Computed values

rhombohedral YCr2AlO6 (space group R3, no. 146), R3 order with 100% unlike pairs by r2SCAN -> V/N 10.4 Å³/atom
D03 Fe3Ge, +0.5% uniaxial strain along [111] by MACE-MPA-0 (machine-learned potential) -> V/N 12.0 Å³/atom [experimental value: unstrained Fe3Ge (P63/mmc): volume = 12.21 Å³/atom (diffraction)]
triclinic C19H14F6N2 (space group P-1, no. 2), at 1 GPa by PET-MAD-S 1.6+D3(BJ) (machine-learned potential) -> V/N 9.3 Å³/atom [experimental value: C19H14F6N2 (P-1) at ambient pressure: volume = 10.38 Å³/atom (90 K, diffraction)]
tetragonal CSe2 (space group P42/mnm, no. 136) by r²SCAN+rVV10 -> V/N 29.9 Å³/atom
monoclinic InGa3N2As2 (space group Cm, no. 8), at 3 GPa by PET-MAD-S 1.6 (machine-learned potential) -> V/N 17.2 Å³/atom
Rb2LaReN4 (space group I-4), at 0.5 GPa by HSE06 -> V/N 21.5 Å³/atom
orthorhombic Mg5Zn (space group Amm2, no. 38), +3% biaxial strain in the (100) plane by r2SCAN -> V/N 21.7 Å³/atom
CrMoO6 (space group P4/mmm) by r2SCAN -> V/N 12.7 Å³/atom